Calculated properties

PtBaGe3 (space group I4mm, no. 107) by MACE-MPA-0 (machine-learned potential) → formation energy -0.64 eV/atom
ZrV4S5Se5 (space group P3m1, no. 156) by r²SCAN+D3(BJ) → formation energy -1.07 eV/atom
PtGeSe (space group Pca21) by DFT-PBEsol → mean atomic volume 18.2 A^3/atom; vs observed: volume = 18.24 Å³/atom (diffraction)
Ru3As7P5 (space group P1, no. 1), ε_[010] = +2%, uniaxial by DFT-PBEsol → theoretical Eg (direct) 0.974 eV